Simulation summary

We ran PBEsol on MgZr4N5 [#87] and found that its volume is 11.5 Å³/atom.
When gallium(II) bromide [#8] (keeping the GaI2 lattice) is calculated with optB88-vdW, the hole mass (harmonic mean over directions) is 2.381 m_e.
When Cs2TaBr6 [#164] is calculated with rSCAN, the density of states within about 0.2 eV of the Fermi level is 1.129 states/eV per atom.
When AsGaCl6 [#148] is calculated with r2SCAN, the shear modulus (Hill average) is 25.36 GPa, the Young's modulus (Hill average) is 61.58 GPa, the elastic constant C11 is 61.71 GPa, the elastic constant C12 is 10.92 GPa and the elastic constant C13 is 26.52 GPa.
We ran r2SCAN on Mn5Ru [#189] and found that its volume is 11.0 Å³/atom.
When LiBa4TaNb2O12 [#139] (keeping the LiSr4TaNb2O12 lattice) is calculated with MN15, the calculated smallest direct gap is 5.882 eV.
We ran PBEsol on Mn4FeAl5 [#123] and found that its density of states within about 0.2 eV of the Fermi level is 0.728 states/eV per atom, its spin polarisation near the Fermi level is -22.59 % and its largest spin moment on one atom is 2.181 μB.
In experiments on UPSe (P4/nmm), the volume is 21.30 Å³/atom (diffraction). When UPSe [#129] is calculated with MACE-MPA-0 (machine-learned potential), the volume is 20.2 Å³/atom.